Computed values

Within r2SCAN, Ca₄In₂N (I4₁/amd) is found to have a ΔE_f of -0.8 eV/atom. Within r2SCAN+rVV10, a (001)-oriented surface of Tl₂Hg₅Te₈ (I-4m2) is found to have a γ_surf of 0.3 J/m². BaZn2P2 (Pnma) was studied in r2SCAN+rVV10, where its volume equals 21 Å3/atom. In experiments on BaZn2P2 (I4/mmm), the volume is 21.37 Å³/atom (diffraction). Mg₈Se₇S (F-43m) was studied in r2SCAN, where its ΔE_f equals -1.5 eV/atom. A (001)-oriented surface of BaY₂O₄ (Pnma) was studied in r2SCAN+rVV10, where its ionization energy equals 4.9 eV. Within r2SCAN, a (102)-oriented surface of ZnAlSbTe (Pmm2) (remark: may be polar) is found to have a γ_surf of 0.6 J/m². A (210)-oriented surface of Mn₂Ga₅ (P4/mbm) was studied in r2SCAN, where its WF equals 4.4 eV. Within r2SCAN, a dilute P impurity in HfTa₅C₅ (C2/m) is found to have a phosphorus heat of solution of 0.99 eV, a P solution enthalpy at saturation of 2.41 eV and a P solute misfit volume ΔV of 9.0 Å3. Within r2SCAN, TiCr₅ (Cmmm) is found to have a volume of 14 Å3/atom. Within r2SCAN, a (11-21)-oriented surface of Y₃Rh₂Au₃ (P-62m) is found to have a r2SCAN-calculated hydrogen adsorption energy ΔE_H of -0.63 eV, an energy of adsorption of CO (r²SCAN meta-GGA) of -1.855 eV and a r2SCAN adsorption energy of H relative to that of CO of 1.22 eV. Cu₆NbO₈ (I422) was studied in r2SCAN, where its ΔE_f equals -1.1 eV/atom. A neutral Cu vacancy in BaCu2Te2 (Pnma) was studied in r2SCAN+rVV10, where its change in total cell magnetization due to one vacancy equals 0.00 μ_B. Hf2ZrGaN (Cmcm) was studied in r2SCAN, where its shear modulus μ equals 104 GPa and its Young's modulus E equals 258 GPa. Within r2SCAN+U, NaBa₁₅Cu₈O₂₄ (C2) is found to have a calculated band gap of 0.8 eV. NH4GaF4 (I4/mcm) was studied in r2SCAN, where its high-frequency dielectric constant ε_∞ (r2SCAN) equals 2.17. A (100)-oriented surface of PbIBr₂ (C2/m) was studied in band alignment in G0W0 (on r2SCAN's bands) (remark: about 0.4 eV less on a face of like energy), where its G0W0 ionization potential equals 7.71 eV and its EA (G0W0, most stable surface) equals 4.39 eV. Cs4Au3 (I-43d) was studied in r2SCAN, where its B_0 equals 11 GPa. Ag₂MgGeS₄ (I-4) was studied in a fit to the RPA's screening (on r2SCAN's bands), where its screening parameter equals 1.24 Å⁻¹. A (010)-oriented surface of YRhCd₂ (Cmcm) was studied in r2SCAN, where its r2SCAN molecular adsorption energy of N₂ equals -0.40 eV. NaNdMnWO₆ (P2₁) was studied in r2SCAN+U (remark: 4f levels left out), where its calculated E_g^dir equals 2.64 eV. Bi₄O₇ (P-1) was studied in HSE06, where its magnetization M equals 0.0 μB/atom. Within HSE06, Bi15Sc16RuO48 (R3) is found to have a calculated band gap of 2.5 eV. Within HSE06, on the structure from r2SCAN, Dy₃CrO₆ (R-3) is found to have an ε_inf of 3.87. Within r2SCAN, Nb₂Au₃ (I4/mmm) is found to have a density of 14.51 g/cm3, an energy relative to competing phases of 116 meV atom⁻¹, an energy of cohesion of 4.68 eV/atom and a D(E_F) of 0.46 per eV per atom.